Formula  Symmetry  Case  measured  Theory  Remark  Result
YSc2Pd4Zn  R-3m  (11-20) surface, 4.6 Å film  -  r²SCAN  -  DOS near E_F (about ±0.2 eV) 0.622 states/eV per atom
Li₃Nb₂VCo₃Al₃  Cc  -  -  r²SCAN  -  calculated density 5.514 g/cm³; average nearest-neighbor distance 2.455 Å; cell length a 7.284 Å; b-axis lattice constant 12.51 Å; c-axis lattice parameter 7.253 Å; conventional unit cell angle β 110.0 deg
Mg₂Pt₃Al  Cmmm  Cd(Mg) defect (site 3 of 3), 1/12 substitution  -  LDA  doubtful: it includes the strain energy of another functional's geometry  substitution energy E_sub 0.95 eV
CaPbTi₂O₆  Amm2  neutral Ti(Ca) defect, 40 atoms per supercell  -  HISS  doubtful: the moment doesn't fit the electron count, so bands are partly filled on this k-mesh  calculated largest energy gap near the Fermi level 3.097 eV; calculated HOMO-LUMO gap 0.000 eV; net spin magnetic moment per cell 1 μ_B; largest single-site spin moment (m_max) 0.801 μ_B
Cs₂VF₄(100) slab  I4/mmm  6.3 Å slab  -  r2SCAN+D3(BJ)-ATM  not the ground state  net magnetization 0.43 μB per atom
CdZn4S5  Imm2  (100) surface, 7.7 Å film  CdZn4S5 (alloy, F-43m): band gap 3.25 eV (film, 190 nm, optical absorption)  r2SCAN+D3(BJ)  -  calculated bandgap 2.76 eV
Ca₁₀LiIn  P1̄  -  -  vdW-DF-cx  doubtful: it includes the strain energy of another functional's geometry  formation energy referenced to the C2/m phases of Ca₅In and Ca₅Li 3.464 meV atom⁻¹
HfZrSn  P6̄2m  -  -  TM  -  DOS near E_F (about ±0.2 eV) 0.501 states/eV per atom
rhombohedral beta-CuCNS  -  Ru(Cu) defect, 1/8 substitution  -  GGA-PBEsol  -  calculated HOMO-LUMO gap 0.114 eV
Ir3Si  I4/mcm  -  -  GGA-PBEsol  -  volume per atom 13.6 Å^3/atom
Pd₆Ge₂S  P6̄2m  Mn(Pd) defect (4-fold site), 16.7% Mn-doped  -  AM05  -  DOS near E_F (about ±0.4 eV) 0.390 states/eV per atom; DOS spin polarization near E_F -19.63 %; net spin magnetic moment per cell 1.773 μ_B; largest single-site spin moment (m_max) 2.064 μ_B
HfNb2P  Cmcm  -  -  r²SCAN  -  cell length a 3.511 Å; b-axis lattice constant 9.903 Å; c-axis lattice parameter 8.017 Å